Calculated properties

crystal & space group & system & method & remark & result & lab value \\
\hline
AlB2-type niobium diboride & - & +2% (11-20) biaxial strain & PBE+SOC & - & DOS within ~0.2 eV of E_F 0.361 states/eV per atom; average v_F 7.887 10⁵ m/s & - \\
AgNCO & No. 160 & at the lattice parameters of NaNCO & GLLB-SC & - & m_e* 0.68 m₀ & - \\
3C-silver & - & at 3 gigapascals & DFT (PBE) & - & average v_F 14.30 10⁵ m/s; directionally averaged bare plasma frequency 9.337 eV; mean ρ_0 × λ over crystal directions 8.212 10⁻¹⁶ Ω m² & Ag (Fm-3m) at ambient pressure: plasma energy 8.88 eV (Drude fit to reflectance) \\
LiC & No. 71 & +1.6% (001) biaxial strain & DFT (PBEsol) & - & incompressibility 40 GPa & unstrained LiC (Immm): bulk modulus 39 GPa (powder, synchrotron XRD in a diamond anvil cell) \\
zinc-blende GaAs & F-43m & - & MS2 & - & theoretical energy gap 0.97 eV & band gap 1.4 eV (300 K) \\
HfGeS & No. 129 & - & DFT (PBEsol) & - & polycrystalline shear modulus in the Voigt-Reuss-Hill approximation 91.68 GPa; Hill-averaged Young's modulus 225.7 GPa; second-order elastic constant C11 245.5 GPa; second-order elastic constant C12 86.73 GPa; second-order elastic constant C13 79.40 GPa; second-order elastic constant C33 275.9 GPa & - \\
Li2ClF & No. 123 & - & DFT (PBEsol) & doubtful & reciprocal of the direction-averaged inverse hole effective mass 0.930 m₀ & - \\
ordered Ta0.5Nb0.5W & No. 123 & - & DFT (r2SCAN) & - & lowest zone-center optical phonon frequency (negative if imaginary) 143.4 cm^-1 & - \\
HfPtSi & No. 216 & - & DFT (PBEsol) & - & unit-cell parameter a 6.049 Å; theoretical density 12.05 g cm⁻³; ⟨d_NN⟩ 2.619 Å; shortest bond length from Si to its first coordination sphere 2.619 Å; maximum first-shell Si–neighbour separation r_max 2.619 Å & - \\
B2 cobalt aluminide & - & +0.8% (001) biaxial strain & DFT (PBEsol) & - & DOS within ~0.2 eV of E_F 0.434 states/eV per atom; average v_F 3.157 10⁵ m/s; directionally averaged bare plasma frequency 3.985 eV; free-carrier plasma energy in the ab plane 4.008 eV; ħω_p,c 3.938 eV; mean ρ_0 × λ over crystal directions 17.05 10⁻¹⁶ Ω m² & - \\
D022 VAl3 & I4/mmm & - & DFT (PBE) & - & average v_F 2.107 10⁵ m/s & - \\
BeZnS2 & No. 156 & +3% (0001) biaxial strain & HSE06@PBE & - & theoretical E_g (direct) 4.406 eV & - \\